Simulation summary

## antiperovskite NiFe3N
LDA results
density of states at the Fermi energy: 1.327 states/eV per atom
spin polarization near the Fermi level: -48.77 %
largest atomic spin magnetic moment: 1.451 μ_B

## TiHfPb2O6 (I4/m)
GGA-PBEsol results
calculated bandgap energy: 2.12 eV

## Al3YN4 (Pm-3m), in the ScAl3N4 lattice
r²SCAN results
average nearest-neighbour interatomic distance: 2.094 Å
average Y-site bond length (6 nearest neighbors): 2.094 Å

## ordered Hf0.25Zr0.75O2 (C222)
LDA results
electron band mass: 0.59 mₑ

## MgZnW2O8 (P2), +0.5% uniaxial strain along [001]
GGA-PBEsol results
electron band mass: 1.81 mₑ

## Bi2O2Te (R3m)
GGA-PBE results
calculated bandgap energy: 0.25 eV

## GaSc3O6 (R-3)
GGA-PBE results
ρ_calc: 4.342 g cm⁻³
average nearest-neighbour interatomic distance: 2.032 Å
length of lattice vector a: 5.299 Å
lattice parameter c: 28.36 Å

## VCuNaN2 (P-4m2)
GGA-PBEsol results
ρ_calc: 4.155 g cm⁻³
average nearest-neighbour interatomic distance: 2.079 Å
length of lattice vector a: 3.458 Å
lattice parameter c: 5.530 Å
average Na-site bond length (10 nearest neighbors): 2.939 Å

## VNa3O4 (I-42m)
GGA-PBE results
remark: without LO-TO splitting
highest phonon wavenumber at q = 0 (without LO–TO splitting): 803 cm^-1

## cassiterite (SnO2)
HSE results
calculated min. direct gap: 2.270 eV
measured: band gap = 3.6 eV (n-type)

## GaInSc2N4 (C2)
GGA-PBE results
mean atomic volume: 11.5 Å³ per atom

## Co3VN (Pm-3m)
SevenNet-l3i5 (machine-learned potential) results
remark: without LO-TO splitting
highest phonon wavenumber at q = 0 (without LO–TO splitting): 586 cm^-1

## Al5ZnCu3Mn3 (P4mm), uniaxially strained by +0.8% along [100]
GGA-PBEsol results
density of states within about 0.4 eV of the Fermi energy: 0.456 states/eV per atom
spin polarization near the Fermi level: -22.31 %
largest atomic spin magnetic moment: 2.291 μ_B
total energy per atom referenced to zero strain: 0.333 meV/atom
uniaxial stress (tension positive): 1.133 GPa

## AlGaScN3 (P3m1), in the ScInAlN3 lattice
PBE0 results
calculated min. direct gap: 3.906 eV

## Al2InSb3 (P3m1)
PBE0@PBE results
calculated bandgap energy: 2.13 eV

## LiH (Fm-3m), uniaxially strained by -1.5% along [110]
LDA results
mean atomic volume: 7.6 Å³ per atom
measured: unstrained LiH (Fm-3m): volume = 8.45 Å³/atom (diffraction)

## Ga4TeSe2S (P3m1)
GW (G₀W₀@PBE) results
calculated min. direct gap: 1.383 eV

## ZrNbCN (P4/mmm), under an applied pressure of 8 GPa
GGA-PBEsol results
mean atomic volume: 11.1 Å³ per atom

## NbMoCo6 (P-6m2), -1.5% uniaxial strain along [0001]
PET-OMat-S (machine-learned potential) results
mean atomic volume: 11.7 Å³ per atom

## stannite ZnCu2SiTe4
GGA-PBEsol results
mean atomic volume: 26.1 Å³ per atom

## CrFeAs2 (P-3m1)
MACE-MPA-0 (machine-learned potential) results
remark: doubtful: it relaxed to a cell whose proportions differ from the given one's by over 8%
Voigt–Reuss–Hill shear modulus: 46.40 GPa
Hill Young's modulus EH: 118.6 GPa
elastic modulus C11: 113.9 GPa
elastic modulus C12: 58.25 GPa
elastic modulus C13: 88.02 GPa
elastic modulus C33: 133.9 GPa

## ZrAl2SrO6 (I-42m), under an applied pressure of 10 GPa
LDA results
mean atomic volume: 9.4 Å³ per atom

## SnSi5C6 (P3m1), uniaxially strained by +2.4% along [0001]
PBE0@PBE results
calculated bandgap energy: 2.20 eV

## AlNb2AsS4 (P-3m1)
PET-OMat-S (machine-learned potential) results
elastic modulus C44: 20.46 GPa
Poisson's ratio (Hill): 0.313
polycrystalline longitudinal sound velocity: 5.523 km/s
isotropic aggregate VS: 2.881 km/s
elastic Debye temperature θD: 359.0 K